* ZnNb2C [P63/mmc], +2% (10-10) biaxial strain, out-of-plane dimension fixed: r2SCAN+rVV10 near-Fermi-level density of states (DOS, window half-width ≈ 0.2 eV) 0.345 states/eV per atom, strain energy 13.44 meV per atom, mean biaxial stress (tension positive) 7.214 GPa
* RhLi [P-6m2]: DFT (PBEsol) near-Fermi-level density of states (DOS, window half-width ≈ 0.2 eV) 0.834 states/eV per atom, orientationally averaged unscreened plasma frequency 7.183 eV, basal-plane Drude plasma energy ħω_p 8.786 eV, direction-averaged ρλ 7.278 10⁻¹⁶ Ω m², basal-plane resistivity scaling figure of merit (ρ_0λ) 4.867 10⁻¹⁶ Ω m²
* Cu3InPd2 [P4/mmm], using the Pd2AgCu3 cell parameters: HISS near-Fermi-level density of states (DOS, window half-width ≈ 0.2 eV) 0.212 states/eV per atom
* NbSiBi [P4/nmm]: DFT (PBEsol) near-Fermi-level density of states (DOS, window half-width ≈ 0.2 eV) 0.286 states/eV per atom, Voigt–Reuss–Hill shear modulus 87.82 GPa, polycrystalline Young's modulus (Hill) 213.7 GPa, C11 224.6 GPa, C12 92.18 GPa, C13 78.24 GPa
* Zr3As [Pm-3n]: DFT-LDA near-Fermi-level density of states (DOS, window half-width ≈ 0.2 eV) 1.280 states/eV per atom, Voigt–Reuss–Hill shear modulus 39.12 GPa, polycrystalline Young's modulus (Hill) 106.0 GPa, C11 229.6 GPa, C12 68.50 GPa, C44 23.02 GPa
* Ta4Au [I4/m], -1% biaxial strain in the (110) plane: HSE06 hybrid DFT near-Fermi-level density of states (DOS, window half-width ≈ 0.2 eV) 0.666 states/eV per atom, strain energy 2.653 meV per atom, mean biaxial stress (tension positive) -2.566 GPa
* Zn2AuCaGe [I4mm]: optB88-vdW near-Fermi-level density of states (DOS, window half-width ≈ 0.2 eV) 0.347 states/eV per atom
* B82-AlZr2: DFT (PBEsol) near-Fermi-level density of states (DOS, window half-width ≈ 0.2 eV) 0.917 states/eV per atom
* Ga2N [I41/amd]: HSE06 hybrid DFT near-Fermi-level density of states (DOS, window half-width ≈ 0.2 eV) 0.449 states/eV per atom
* CoNi3 [R-3m], +0.8% biaxial strain in the (0001) plane: DFT-LDA near-Fermi-level density of states (DOS, window half-width ≈ 0.2 eV) 1.333 states/eV per atom, avg. Fermi velocity v_F 2.722 10⁵ m/s, spin polarization around the Fermi energy -73.61 %, maximum local spin moment 1.618 μ_B; vs experiment: unstrained CoNi3 (alloy, Fm-3m): ordered moment = 1.9 μB (for Co, neutron diffuse scattering)
* Ru3NbTaW [P4mm]: PBEsol+SOC near-Fermi-level density of states (DOS, window half-width ≈ 0.2 eV) 0.870 states/eV per atom
* CoIrYO6 [P312]: DFT (PBEsol) (remark: not the ground state) near-Fermi-level density of states (DOS, window half-width ≈ 0.2 eV) 0.423 states/eV per atom, spin polarization around the Fermi energy -5.67 %, maximum local spin moment 0.772 μ_B
* Ti5In [P-6m2], P = 10 GPa: OFR2 near-Fermi-level density of states (DOS, window half-width ≈ 0.2 eV) 0.886 states/eV per atom
* La3CAs [Pm-3m]: r2SCAN meta-GGA near-Fermi-level density of states (DOS, window half-width ≈ 0.2 eV) 0.693 states/eV per atom, orientationally averaged unscreened plasma frequency 4.386 eV, direction-averaged ρλ 13.95 10⁻¹⁶ Ω m²
* GeSSe [P21/m]: DFT-LDA near-Fermi-level density of states (DOS, window half-width ≈ 0.2 eV) 0.125 states/eV per atom
* AuTiZr2 [P4/mmm], +1.6% (100) biaxial strain: MS2 near-Fermi-level density of states (DOS, window half-width ≈ 0.2 eV) 0.877 states/eV per atom